DFT results

Crystal  Space group  Case  Functional  Result  expt.
cubic LiRbSe  F-43m  -  r2SCAN  frequency of the lowest Γ-point optical mode (negative values denote imaginary frequencies) 108.6 cm^-1; average high-frequency dielectric constant 3.530  -
orthorhombic Ru2SrBaO6  Amm2  -  SevenNet-0 (machine-learned potential)  frequency of the lowest Γ-point optical mode (negative values denote imaginary frequencies) 78.79 cm^-1  -
monoclinic AlGaSc2Se6  Cm  -  SevenNet-l3i5+D3(BJ) (machine-learned potential)  frequency of the lowest Γ-point optical mode (negative values denote imaginary frequencies) 43.15 cm^-1  -
HfCoPt2Si4  Pm  -  PET-OMat-S (machine-learned potential)  frequency of the lowest Γ-point optical mode (negative values denote imaginary frequencies) 39.84 cm^-1  -
TiScO3  R3c  -  MACE-MPA-0 (machine-learned potential)  frequency of the lowest Γ-point optical mode (negative values denote imaginary frequencies) 187.4 cm^-1  -
cubic AlOs2V  Fm-3m  -  PBE  frequency of the lowest Γ-point optical mode (negative values denote imaginary frequencies) 191.0 cm^-1  -
cubic cesium bismuthide  Fm-3m  at a pressure of 2 GPa  r2SCAN+D3(BJ)-ATM  frequency of the lowest Γ-point optical mode (negative values denote imaginary frequencies) 51.92 cm^-1; average high-frequency dielectric constant 7.404; orientationally averaged refractive index in the long-wavelength limit 2.721; optical birefringence (extraordinary minus ordinary) 0.000  -
rhombohedral ordered Sc0.5In0.5N  R-3m  -  PBEsol  frequency of the lowest Γ-point optical mode (negative values denote imaginary frequencies) 133.3 cm^-1; average high-frequency dielectric constant 9.109  -
α-lithium oxide  -  -1.6% (111) biaxial strain  PBEsol  frequency of the lowest Γ-point optical mode (negative values denote imaginary frequencies) 443.2 cm^-1; average high-frequency dielectric constant 2.951  unstrained Li2O (Fm-3m): electronic permittivity 2.68 (infrared reflectivity)
Sc2InAlN4  P2/m  -  PBEsol  frequency of the lowest Γ-point optical mode (negative values denote imaginary frequencies) 147.7 cm^-1; average high-frequency dielectric constant 8.498; orientationally averaged refractive index in the long-wavelength limit 2.915  -
orthorhombic Ga2InAs2Sb  Imm2  -2% (001) biaxial strain  PET-OMat-S (machine-learned potential)  frequency of the lowest Γ-point optical mode (negative values denote imaginary frequencies) 47.56 cm^-1  -
monoclinic Al3In2BN6  Cm  -  PET-MAD-S 1.6 (machine-learned potential)  frequency of the lowest Γ-point optical mode (negative values denote imaginary frequencies) -309.1 cm^-1  -
Al2AsSb  R3m  +3.6% shear strain between [0001] and [1-100]  PBEsol  frequency of the lowest Γ-point optical mode (negative values denote imaginary frequencies) 55.38 cm^-1  -
tetragonal CoFeNi  I4mm  -  MEAM (force field)  frequency of the lowest Γ-point optical mode (negative values denote imaginary frequencies) 130.3 cm^-1  -
hexagonal TiZrHfN3  P-6m2  -  PET-OMAD-S (machine-learned potential)  frequency of the lowest Γ-point optical mode (negative values denote imaginary frequencies) 63.56 cm^-1  -
hexagonal tantalum phosphide  P-6m2  -  PBEsol  frequency of the lowest Γ-point optical mode (negative values denote imaginary frequencies) 346.9 cm^-1  -